DFT results

- MoSnS<sub>4</sub> in I-4: SOGGA11-X (remark: doubtful) theoretical direct band gap 1.152 eV
- vacancy-ordered double perovskite Rb2SnCl6 in Fm-3m, -2% uniaxial strain along [001]: RS-DDH theoretical direct band gap 5.436 eV [experiment: unstrained Rb2SnCl6 (Fm-3m): optical gap 4.42 eV (powder, diffuse reflectance)]